An I substitutional on S (I_S) in a sheet of hafnium disulphide (HfS2) (1 in 24) was studied in DFT-LDA (remark: doubtful), where its net spin magnetisation per cell equals 0.000 Bohr magnetons and its maximum atom-resolved spin moment equals 0.000 Bohr magnetons.

Within DFT (PBEsol), a neutral vacancy on the P sublattice (V_P) (4-fold site) in niobium diphosphide (NbP2) (C2/m, #12) (36-atom cell) is found to have a calculated occupied-unoccupied gap of 0.000 eV.

Within DFT (PBEsol), a thin film exposing the (001) face of cadmium(II) oxide (CdO) (about 12 Å thick, with Mg for the outermost Cd) is found to have an electron affinity of 4.40 eV.

Experimentally, bulk CdI2 (P63mc) has a band gap of 3.47 eV (an indirect gap, at an unstated temperature, from the absorption edge). Within HSE06@PBE, a sheet of 4H-CdI2 (P63mc) (2 layers) is found to have a calculated Eg of 3.15 eV.

A Br substitutional on Se (Br_Se) (site 1 of 2) in Cd5SSe4 (Imm2, #44) (12.5% Br) was studied in DFT (PBEsol), where its calculated max. energy gap near EF equals 0.373 eV and its calculated occupied-unoccupied gap equals 0.000 eV.

HfTiSi4(110) (F222, #22) (4.2 Å film) was studied in DFT (PBE), where its electronic density of states near the Fermi level (within about 0.2 eV) equals 0.434 states/eV per atom.

A sheet of Sc4COCl4 (P2/m) (2 layers) was studied in PBE+D3(BJ), where its average nearest-neighbor distance equals 2.384 Å, its geometric thickness (center to center of the outermost atoms) equals 14.58 Å and its mean interlayer distance equals 8.807 Å.

The (100) surface of PdNiGeSi (Pmn21) (5.2 Å film) was studied in DFT (PBE), where its electronic density of states near the Fermi level (within about 0.2 eV) equals 0.425 states/eV per atom.